Calculated properties

1. Ag₂MoI₄O₁₄ (space group C2/c, No. 15), r²SCAN-relaxed geometry: r²SCANh calculated band gap 2.9 eV
2. Sc5Si3 (space group P63/mcm): AM05 formation energy from the elements -0.8 eV atom⁻¹; vs experiment: formation enthalpy -719.1 kJ/mol (solute-solvent drop calorimetry at 1473 K)